intermetallic Rb4RaSrAg2 (space group R3m); anisotropic Eliashberg theory in PBEsol; superconducting critical temperature T_c (anisotropic Migdal–Eliashberg) 0.0 K
cubic YOF (space group F-43m); DD-r2SCANH with spin-orbit coupling; calculated energy gap 9.07 eV; vs measured: YOF (R-3m): band gap 7.2 eV (powder)